Computed values

Within DFT-PBEsol, FeB-type TiSi (Pnma) is found to have an a-axis lattice constant of 6.452 Å, a b lattice parameter of 3.623 Å, a unit cell dimension c of 4.964 Å, a calculated density of 4.348 g/cm³, an avg. NN distance rNN of 2.468 Å and a closest atom–atom distance of 2.391 Å. Measurements on it find a = 6.55, b = 3.64, c = 4.99 Å (published cell of synthetic TiSi, on the paper's own axes) and a density of 4.34 g/cm³ (FeB type).
Within DFT (LDA), BiSbTe3 (R3m) (remark: doubtful: the gap is so narrow that the bands may be crossed or inverted) is found to have a calculated E_gap of 0.0 eV.
B substituting for Si (site 2 of 6) in Si3CGe2 (Cm) (1 in 18) was studied in DFT-PBE, where its a-axis lattice constant equals 15.85 Å, its b lattice parameter equals 3.565 Å, its unit cell dimension c equals 7.325 Å, its mean separation between the doped site and its nearest neighbour (NN) equals 1.673 Å and its relative variation of the volume per atom equals -2.721 %.
Within WC, a sheet of ordered Hf0.5Ti0.5SSe (P2/m) (layer count 3) (remark: doubtful) is found to have a workfunction of 5.6 eV.
Within DFT-PBE, PbCoNb (110) (F-43m) (10.6 Å thick layer) is found to have a calculated E_gap of 0.0 eV.
Within DFT-PBEsol, B substituting for Si in WSiC2 (R3m) (1 in 7) is found to have a substitution energy of 1.2 eV.
Within DFT-PBEsol, GaIn2Sb3 (11-20) (P3m1) (9.0 Å thick layer) is found to have an ionization potential (IP) of 4.6 eV.
Within DFT-PBE, the (110) surface of B19 MoIr (Pmma) (7.1 Å film) is found to have a workfunction of 4.5 eV.
Within rev-vdW-DF2, a neutral Te_S center in ordered GeS0.25Se0.5Te0.25 (Pm) (relative to the pure elements, supercell of 32 atoms) is found to have an E_f of 0.7 eV.
Si3Ge5 (P1) was studied in DFT-PBEsol, where its calculated density equals 4.694 g/cm³, its avg. NN distance rNN equals 2.402 Å, its a-axis lattice constant equals 5.894 Å, its b lattice parameter equals 5.903 Å, its unit cell dimension c equals 5.905 Å and its mean separation ⟨d⟩ between silicon and its 4 closest neighbors equals 2.417 Å.
The (0001) surface of Ni3Sn-type LaAl3 (P63/mmc) (9.2 Å film) was studied in DFT-PBEsol, where its surface energy σ equals 1.3 J m⁻².
Within PET-OMat-S (machine-learned potential), a neutral Se vacancy in TaNbS3Se (P3m1) (24-atom cell, from the pure elements) (remark: doubtful: it includes the strain energy of another functional's geometry) is found to have an E_f of 2.1 eV.
Within DFT-PBEsol, a (11-20) film of MgZnO2 (about 8 Å thick ({110} on the underlying cubic axes), with Hg for the outermost Zn) is found to have an ionization potential (IP) of 5.0 eV.
N substituting for O (next to 1 Mg and 3 Zn) in MgZn3O4 (Amm2) (1 in 16) was studied in DFT (LDA), where its a-axis lattice constant equals 3.243 Å, its b lattice parameter equals 7.693 Å, its unit cell dimension c equals 7.675 Å, its average of the 4 shortest interatomic distances from the doping site equals 1.940 Å and its relative variation of the volume per atom equals 0.083 %.
A sheet of ordered Sb2Se0.5Te2.5 (C2/m) (1L) was studied in DFT (r2SCAN), where its ionization potential (IP) equals 5.0 eV.
Within DFT (r2SCAN), a Hg_In center in InBP2 (R3m) (1/7 substitution) is found to have an average DOS within approximately ±0.4 eV of the Fermi level of 0.130 states/eV per atom.
A sheet of ordered AsSbSe0.5Te2.5 (Pm) (layer count 2) was studied in GLLB-SC, where its calculated E_gap equals 0.7 eV.
Within HSE06@PBE, the (110) surface of zinc-blende InP (F-43m) (22.9 Å film) is found to have a calculated E_gap of 1.6 eV. Measurements on bulk InP (cubic (-43m), F-43m) find a band gap of 1.35 eV.
GeSi7 (Pm) was studied in PW91 (remark: doubtful: it includes the strain energy of another functional's geometry), where its E_f equals 0.0 eV atom⁻¹.
Within DFT-PBE, an O_N center (site 3 of 4) in Zr2Hf5N7 (C2/m) (14.3% O doping) is found to have an average DOS within approximately ±0.4 eV of the Fermi level of 0.332 states/eV per atom.
Within DFT-PBE, C substituting for N (site 2 of 6) in Sc2YInAl2N6 (P1) (16.7% C) is found to have an a-axis lattice constant of 4.946 Å, a b lattice parameter of 6.174 Å, a unit cell dimension c of 6.256 Å, an average of the 4 shortest interatomic distances from the doping site of 2.185 Å and a relative variation of the volume per atom of 0.490 %.
Within DFT (LDA), C49 TiSi2 (001) (Cmcm) (9.0 Å thick layer) is found to have a surface energy σ of 2.0 J m⁻².
wurtzite HgTe was studied in SevenNet-l3i5 (machine-learned potential), where its E_f equals -0.2 eV atom⁻¹. In the lab, HgTe (F-43m) shows a formation enthalpy of -7.6 kcal/mol (298 K).
Within RPBE, the (010) surface of NbMnP (Pnma) (7.1 Å film) is found to have an average DOS within approximately ±0.2 eV of the Fermi level of 0.869 states/eV per atom, a spin polarisation of the electronic states near the Fermi level of -16.55 % and a largest single-site spin moment (m_max) of 2.873 Bohr magnetons.
Within DFT-PBE, ordered Sn0.5Si2.5C (Cm) is found to have an average DOS within approximately ±0.2 eV of the Fermi level of 0.088 states/eV per atom.
Within DFT (r2SCAN), ThPTe (P4/nmm) is found to have a bulk modulus B0 of 80 GPa.
Within DFT-PBEsol, ordered MgGa1.5Al0.5O4 (R-3m) is found to have an electron band mass of 0.30 mₑ.
An Al_Ni center in Ni3Mn3AsP2 (P-6) (1/9 substitution) was studied in DFT-PBE (remark: not the ground state), where its substitution energy equals 1.4 eV.
ordered Ge0.5Si0.5P (Cm) was studied in DFT-PBEsol (remark: without LO-TO splitting), where its highest-frequency Γ mode without LO–TO splitting equals 410 cm⁻¹.
PbSnSeTe (I-4m2) was studied in DFT (LDA), where its E_f equals -0.4 eV atom⁻¹.
TiSe (Pnma) was studied in DFT (LDA), where its average DOS within approximately ±0.2 eV of the Fermi level equals 0.548 states/eV per atom.
Within DFT-PBEsol, the (010) surface of YTlBr4 (Cmmm) (15.7 Å film) is found to have an ionization potential (IP) of 6.4 eV.